DFT results

Crystal & Symmetry & System & Theory & Remark & Volume [Å³/atom] & expt. \\
\hline
LaFe2 & Fd-3m & - & rVV10+U & - & 18 & - \\
tetragonal Co$_4$Zn & I4/m & at 16 GPa & PET-OMat-S (machine-learned potential) & - & 10 & - \\
monoclinic MnSnNi$_{10}$ & C2/m & - & hybrid DFT (HSE06) & doubtful: the cell isn't fully relaxed & 12 & - \\
As2S3 & Pnma & - & rVV10 & - & 23 & As2S3 (P21/c): volume = 23.38 Å³/atom (diffraction) \\
orthorhombic TaMo$_2$N$_3$ & Amm2 & - & DFT (r2SCAN) & - & 10 & - \\
hexagonal BaNi$_3$Ag$_2$ & P6/mmm & - & MACE-MPA-0 (machine-learned potential) & - & 19 & - \\
monoclinic LaInSeS & Pm & - & r2SCAN+D3(BJ) & - & 25 & - \\
triclinic Mg$_6$SO$_3$Se$_2$ & P1 & +3% biaxial strain in the (100) plane & r2SCAN+rVV10 & - & 18 & - \\
monoclinic In$_3$GaAlP$_5$ & Cm & - & PET-OMat-S (machine-learned potential) & - & 24 & - \\
hexagonal Sr$_3$ZnMg$_3$Si$_2$ & P-62m & - & MACE-MPA-0 (machine-learned potential) & - & 26 & - \\
rhombohedral RbScO$_2$ & R-3m & - & DFT (PBEsol) & - & 14 & RbScO2 (P63/mmc): volume = 14.63 Å³/atom (diffraction) \\
rhombohedral SnHgS$_2$ & R3m & - & DFT (r2SCAN) & - & 27 & - \\